How well do first-principles methods describe Rb4GeO4 (P21/c)?

### Volume
| source | value | notes |
|---|---|---|
| r²SCAN | 20.82 Å³/atom | calculated |
| experiment | 20.65 Å³/atom | diffraction |